Computed values

When PoSe3 in Im-3m is calculated with MS0, the volume per atom is 25.4 Å³/atom.
When hexagonal B2In in P6/mmm, No. 191 is calculated with PET-OMAD-S (machine-learned potential), the volume per atom is 12.2 Å³/atom.
When cubic BPt6Ti2 in Fm-3m, No. 225 is calculated with GAM, the volume per atom is 14.9 Å³/atom.
We ran r²SCAN+D3(BJ) on rhombohedral Bi2Se6Sr3 in R-3m, No. 166 (-2.4% uniaxial strain along [1-100]) and found that its volume per atom is 29.5 Å³/atom.
When triclinic ordered Ge2Si2H3Cl5 in P-1, No. 2 is calculated with rVV10, the volume per atom is 22.5 Å³/atom.
When tetragonal BeGeNa2S4 in I-4, No. 82 is calculated with r2SCAN, the volume per atom is 20.6 Å³/atom.
When tetragonal BeMgS4Zn2 in I-42m, No. 121 is calculated with PBEsol, the volume per atom is 18.6 Å³/atom.
When C4N5S3 in P-1 (at 4 GPa) is calculated with LDA, the volume per atom is 11.0 Å³/atom. Measurements on C4N5S3 (P-1) at ambient pressure find a volume of 13.91 Å³/atom (293 K, diffraction).
We ran PET-OMAD-S (machine-learned potential) on cubic NbO in Pm-3m, No. 221 (-1.5% uniaxial strain along [111]) and found that its volume per atom is 12.2 Å³/atom. When unstrained NbO (Pm-3m) is measured, the volume is 12.44 Å³/atom (diffraction).
We ran rev-vdW-DF2 on Nb3SnS5Se3 in P3m1 (at 1.5 GPa) and found that its volume per atom is 20.4 Å³/atom.
When In5Ga2PSb6 in R3m (-2% biaxial strain in the (0001) plane) is calculated with vdW-DF2, the volume per atom is 35.3 Å³/atom.
When trigonal OZr2 in P-3m1, No. 164 is calculated with LAK, the volume per atom is 16.7 Å³/atom.
We ran PET-OMat-S (machine-learned potential) on monoclinic Mg2O7P2 in P21/c, No. 14 and found that its volume per atom is 10.9 Å³/atom. As measured, Mg2O7P2 (C2/m) has a volume of 10.69 Å³/atom (diffraction).
We ran HSE12 on Ti2MnF9 in P-3m1 and found that its volume per atom is 15.4 Å³/atom.
We ran rev-vdW-DF2 on rhombohedral C5Hf4Si in R3m, No. 160 and found that its volume per atom is 14.5 Å³/atom.
When monoclinic Mo2S3Se3Ta in Cm, No. 8 is calculated with r²SCAN+rVV10, the volume per atom is 20.4 Å³/atom.
We ran PBEsol on monoclinic BeSe2Zn in Cm, No. 8 (+0.8% uniaxial strain along [010]) and found that its volume per atom is 19.6 Å³/atom.
When Cs2AuAs in Cmcm is calculated with r2SCAN, the volume per atom is 37.1 Å³/atom.
When monoclinic Rb2SbScTe4 in P2/m, No. 10 is calculated with SevenNet-0 (machine-learned potential), the volume per atom is 36.7 Å³/atom.
When rhombohedral Ge2MnTe4 in R-3m, No. 166 (+1% biaxial strain in the (0001) plane) is calculated with rev-vdW-DF2, the volume per atom is 27.3 Å³/atom.
We ran r2SCAN on hexagonal C2GePTi4 in P-6m2, No. 187 and found that its volume per atom is 13.0 Å³/atom.
We ran CHGNet 0.3.0 (machine-learned potential) on Zr4SiN5 in R-3m and found that its volume per atom is 11.4 Å³/atom.
When hexagonal PdSr3 in P6322, No. 182 is calculated with r²SCAN+rVV10, the volume per atom is 42.5 Å³/atom.
We ran PBEsol on rhombohedral AsHgSeTl in R3m, No. 160 and found that its volume per atom is 29.7 Å³/atom.